First-principles data

Calculations on Ce₂MnO₂Te₂ in No. 12 with r2SCAN meta-GGA yield a volume per atom of 22.3 Å³ per atom.
With r2SCAN meta-GGA, we obtain for Na₂MnGaS₄ in No. 82 a volume per atom of 21.6 Å³ per atom.
With r2SCAN meta-GGA, we obtain for Li3CmS3 in R-3 a volume per atom of 20.0 Å³ per atom.
Calculations on C₁₂H₁₅O₂S₄Sb in No. 2 with r²SCAN+rVV10 yield a volume per atom of 11.6 Å³ per atom.
Calculations on ordered Mg₂Ge₀.₅Si₀.₅ in No. 166 with r2SCAN meta-GGA yield a volume per atom of 21.4 Å³ per atom.
With r2SCAN meta-GGA, we obtain for CdThMo₃O₁₂ in No. 176 a volume per atom of 15.7 Å³ per atom. In experiments on it, the volume is 15.54 Å³/atom (diffraction).
Calculations on YAuSnS₃ in No. 62 with r2SCAN meta-GGA yield a volume per atom of 24.1 Å³ per atom.
Calculations on RbNp(PO₄)₂ in No. 147 with r2SCAN meta-GGA yield a volume per atom of 16.5 Å³ per atom.
Calculations on Pb2CdBr6 in P-3 with r²SCAN+rVV10 yield a volume per atom of 31.2 Å³ per atom.
With r²SCAN+U, we obtain for CoHfF₆ in No. 166 a volume per atom of 16.4 Å³ per atom.
With r2SCAN meta-GGA, we obtain for MnPt₈Al₂ in No. 12 a volume per atom of 14.9 Å³ per atom.
Calculations on TaNi₅Pt₆ in No. 65 with r2SCAN meta-GGA yield a volume per atom of 13.6 Å³ per atom.
With r2SCAN meta-GGA, we obtain for SrNi₂Al₉ in No. 191 a volume per atom of 17.5 Å³ per atom.
Calculations on C₁₈H₁₂Br₂O₂ in No. 4 with r²SCAN+rVV10 yield a volume per atom of 10.5 Å³ per atom. Measurements on C18H12Br2O2 (P21) find a volume of 10.96 Å³/atom (120 K, diffraction).
Calculations on ZnGa₆Al in No. 38 with r2SCAN meta-GGA yield a volume per atom of 17.6 Å³ per atom.
Calculations on K3TlIn2I6 in C2/m with r²SCAN+rVV10 yield a volume per atom of 42.5 Å³ per atom.